Computed values

revPBE+D3 run on V2CAs MAX phase finished: longitudinal acoustic velocity (vL) = 7.72 km/s, speed of sound (shear) = 4.47 km/s, θD = 652 K [expt.: Debye temperature 444 K (211 MAX phase, calorimetric)]
PBE+U run on cubic nickel monoxide finished: longitudinal acoustic velocity (vL) = 6.90 km/s, speed of sound (shear) = 3.83 km/s, θD = 596 K [expt.: longitudinal speed of sound 6.58 km/s (298 K), transverse speed of sound 3.68 km/s (293 K), Debye temperature 595 K (single crystal, calorimetric, low-temperature specific heat)]
optB88-vdW run on BaSn5 [P6/mmm] finished: longitudinal acoustic velocity (vL) = 2.94 km/s, speed of sound (shear) = 1.51 km/s, θD = 157 K [expt.: Debye temperature 182.5 K (hexagonal, AlB2-derived variant, single crystal, calorimetric, relaxation heat capacity)]
revPBE+D3 run on 1T-chromium ditelluride (remark: D3 may have made this false) finished: longitudinal acoustic velocity (vL) = 3.55 km/s, speed of sound (shear) = 1.97 km/s, θD = 224 K
AM05 run on EuIr2Si2 [I4/mmm] finished: longitudinal acoustic velocity (vL) = 5.04 km/s, speed of sound (shear) = 3.00 km/s, θD = 387 K [expt.: Debye temperature 270 K (single crystal, calorimetric, low-temperature specific heat)]
BLYP run on zinc-blende CdS [F-43m] finished: longitudinal acoustic velocity (vL) = 4.01 km/s, speed of sound (shear) = 2.02 km/s, θD = 221 K [expt.: CdS (P63mc): longitudinal speed of sound 4.25 km/s (single crystal, low temperature, resonant Brillouin scattering), transverse speed of sound 1.8 km/s (300 K), Debye temperature 219 K]
r2SCAN run on monoclinic Fe4Al13 finished: longitudinal acoustic velocity (vL) = 7.80 km/s, speed of sound (shear) = 4.65 km/s, θD = 633 K
revTPSS run on Heusler Pd2HfAl [Fm-3m] finished: longitudinal acoustic velocity (vL) = 4.41 km/s, speed of sound (shear) = 1.57 km/s, θD = 210 K [expt.: Debye temperature 182 K (polycrystal, calorimetric, T³ term of the low-temperature heat capacity)]
vdW-DF2 run on CsCl-type thallous bromide [Pm-3m] finished: longitudinal acoustic velocity (vL) = 2.15 km/s, speed of sound (shear) = 1.06 km/s, θD = 107 K [expt.: longitudinal speed of sound 2.142 km/s (CsCl type, single crystal, 298 K, Hill average of single-crystal constants, ultrasonic pulse), transverse speed of sound 1.096 km/s (CsCl type, single crystal, 298 K, Hill average of single-crystal constants, ultrasonic pulse), Debye temperature 114 K (from elastic constants)]
LDA run on CrB-type ZrNi finished: longitudinal acoustic velocity (vL) = 5.20 km/s, speed of sound (shear) = 2.21 km/s, θD = 291 K [expt.: Debye temperature 270 K (CrB type)]
r²SCAN+D4 run on matlockite-type barium fluoride chloride finished: longitudinal acoustic velocity (vL) = 4.09 km/s, speed of sound (shear) = 2.16 km/s, θD = 252 K
PBE run on half-Heusler MnNiSb finished: longitudinal acoustic velocity (vL) = 4.85 km/s, speed of sound (shear) = 2.57 km/s, θD = 331 K [expt.: Debye temperature 312 K (bulk, from wave vector dependent scattering, inelastic neutron scattering)]